Computed values

We ran HSE06 on Ti4PdZn in #123 and found that its volume per atom is 16.0 Å3/atom.
When Ag2GeS3 in #8 is calculated with PET-OMAD-S (machine-learned potential), the volume per atom is 21.6 Å3/atom. In experiments on Ag2GeS3 (Cmc21), the volume is 22.06 Å³/atom (diffraction).